DFT results

crystal & space group & functional & calculated band gap [eV] & observed \\
\hline
CsRbGeI4 & I4mm, #107 & HSE & 1.3 & - \\
C13H10N2O3 & P-1, #2 & HSE & 2.7 & - \\
double perovskite Sr2YIrO6 & Fm-3m, #225 & HSE & 0.7 & - \\
Cs2BO3 & P63/mmc, #194 & r²SCAN & 1.1 & - \\
CuAl2-type Ta2Ni & I4/mcm, #140 & r²SCAN & 0.0 & band gap = 0 eV (C16, a metal, no gap) \\
Ca2MgCu4 & I4/mcm, #140 & r²SCAN & 0.0 & - \\
CaScO(AsO4) & C2/c & HSE & 4.8 & - \\
BiInTa2O8 & P-1, #2 & HSE & 4.5 & - \\
CsEuBi & P4/nmm, #129 & HSE & 1.3 & - \\
C10H8ClCuN2S & P-1, #2 & HSE & 2.4 & - \\
CH3Cl3Te & P21/c, #14 & HSE & 4.0 & - \\
Ni3Sn2Se2 & R-3m, #166 & HSE & 0.0 & - \\
Cs3RbAu2H6 & P-3m1, #164 & HSE & 2.8 & - \\
LiLa4AlO8 & Cmmm & HSE & 3.7 & - \\
Ba2PbIrO6 & C2/m & HSE & 0.9 & - \\
ZrPtAuZn & F-43m & r²SCAN & 0.0 & - \\
Li2SrVCl6 & R3, #146 & HSE & 4.5 & - \\
orthorhombic barium vanadium sulfide & Cmc21, #36 & HSE & 1.9 & - \\
RuRhPt & I4mm, #107 & r²SCAN & 0.0 & - \\
Rb2Na3IO6 & C2/m, #12 & HSE & 4.0 & - \\
Ti2VB2 & Immm, #71 & r²SCAN & 0.0 & - \\
BaV2O5(SeO3) & Pnma & HSE & 3.2 & band gap = 2.13 eV (powder, UV-vis diffuse reflectance) \\
Rb2RuI2Cl4 & C2/m, #12 & HSE & 1.4 & - \\
PdPtAgGa & P4mm, #99 & r²SCAN & 0.0 & - \\
Ag3(PO4)2 & P-1, #2 & HSE & 1.0 & - \\
YInBi & I4/mmm, #139 & r²SCAN+rVV10 & 0.0 & - \\
TlSrMnCl6 & P-3 & HSE & 1.6 & - \\
Sc2BiN & P4/nmm & HSE & 0.0 & - \\
TiSeS & P2/m & HSE & 0.0 & - \\
Cs2BeS2 & P21/c, #14 & HSE & 3.9 & - \\
Pd8Cu2Se & Immm, #71 & HSE & 0.0 & - \\
Ba3SrCo4O12 & Pmm2, #25 & HSE & 2.8 & - \\